DFT results

HfNi (Cmcm), lattice parameters set to HfPd values
functional: DFT-PBEsol
DOS within ~0.2 eV of EF: 0.700 states/eV per atom
Fermi velocity averaged over the Fermi surface: 2.958 10⁵ m/s
intraband plasma frequency ωp (isotropic average): 3.283 eV
ρ0λ averaged over transport directions: 15.80 10⁻¹⁶ Ω m²

Ag₅In (P4/mmm)
functional: DFT-PBEsol
DOS within ~0.2 eV of EF: 0.286 states/eV per atom
intraband plasma frequency ωp (isotropic average): 8.072 eV
free-carrier plasma energy in the ab plane: 8.149 eV
Drude plasma frequency for light polarized along c: 7.916 eV
ρ0λ averaged over transport directions: 9.695 10⁻¹⁶ Ω m²
basal-plane ρλ: 9.368 10⁻¹⁶ Ω m²

CaLaPt₄ (Immm)
functional: DFT-r2SCAN
DOS within ~0.2 eV of EF: 0.787 states/eV per atom

LaRu₂GeP (I4mm), -1% isotropic strain within the (001) plane
functional: DFT-r2SCAN
DOS within ~0.2 eV of EF: 0.440 states/eV per atom
strain energy: 3.451 meV per atom
mean biaxial stress (tension positive): -3.027 GPa

Au₂GeSe₃ (Imm2)
functional: DFT-PBEsol
DOS within ~0.2 eV of EF: 0.288 states/eV per atom

MgNb₂Rh₃ (P4/mmm)
functional: DFT-r2SCAN
remark: doubtful: the average over energy may be far from the value at the Fermi level itself, and can even change the other way
DOS within ~0.2 eV of EF: 0.839 states/eV per atom

ZnTi5 (P-6m2), on the lattice of MgTi5
functional: DFT-HSE06
DOS within ~0.2 eV of EF: 0.490 states/eV per atom

TaCo2Al (Fm-3m), -2.25% biaxial strain in the (001) plane, other dimensions held
functional: DFT-HSE06
DOS within ~0.2 eV of EF: 0.137 states/eV per atom
spin polarisation near the Fermi level: 99.74 %
largest local magnetic moment (spin contribution): 1.328 μ_B
strain energy: 20.33 meV per atom
mean biaxial stress (tension positive): -11.60 GPa
experiment: unstrained TaCo2Al (Fm-3m): ordered moment 0.75 μB (for Co)

V₄CoAg (P4/mmm)
functional: DFT-PBEsol
DOS within ~0.2 eV of EF: 1.107 states/eV per atom

WAlO₄ (Cmmm), +2% isotropic strain within the (001) plane
functional: DFT-PBEsol
DOS within ~0.2 eV of EF: 0.227 states/eV per atom
strain energy: 12.29 meV per atom
mean biaxial stress (tension positive): 9.659 GPa

HfTaB₂ (Amm2)
functional: optB88-vdW
DOS within ~0.2 eV of EF: 0.318 states/eV per atom
Fermi velocity averaged over the Fermi surface: 5.605 10⁵ m/s

TiVC₂ (R3m)
functional: MGGAC
DOS within ~0.2 eV of EF: 0.587 states/eV per atom
Fermi velocity averaged over the Fermi surface: 2.416 10⁵ m/s

LuCoIn₅ (P4/mmm)
functional: vdW-DF-C09
DOS within ~0.2 eV of EF: 0.367 states/eV per atom

LiNiAl2 (Fm-3m), on the lattice of LiPtAl2
functional: DFT-r2SCAN
DOS within ~0.2 eV of EF: 0.260 states/eV per atom
Fermi velocity averaged over the Fermi surface: 9.296 10⁵ m/s
largest local magnetic moment (spin contribution): 0.000 μ_B
intraband plasma frequency ωp (isotropic average): 6.657 eV
ρ0λ averaged over transport directions: 10.67 10⁻¹⁶ Ω m²

Ti₄SbN₂S (P6̄m2), lattice parameters set to Ti₄AsN₂S values
functional: BEEF-vdW
DOS within ~0.2 eV of EF: 0.422 states/eV per atom

HfMoS₃Te (P3m1), at 3 GPa
functional: mBEEF
DOS within ~0.2 eV of EF: 0.615 states/eV per atom